With EAM (force field), we obtain for CoFe (space group Cmmm) a volume per atom of 11 Å³/atom. Measurements on CoFe (Pm-3m) find a volume of 11.66 Å³/atom (diffraction).
Calculations on ZnSn3O4 (space group I4mm) with PBE+D3(BJ) yield a volume per atom of 17 Å³/atom.
With DFT (PBE), we obtain for Pb2LaPS6 (space group No. 12) a volume per atom of 24 Å³/atom.
Calculations on SiC (carborundum) (space group No. 186) with DFT (PBEsol) yield a volume per atom of 10 Å³/atom. Experiment gives SiC (R3m) a volume of 10.33 Å³/atom (diffraction).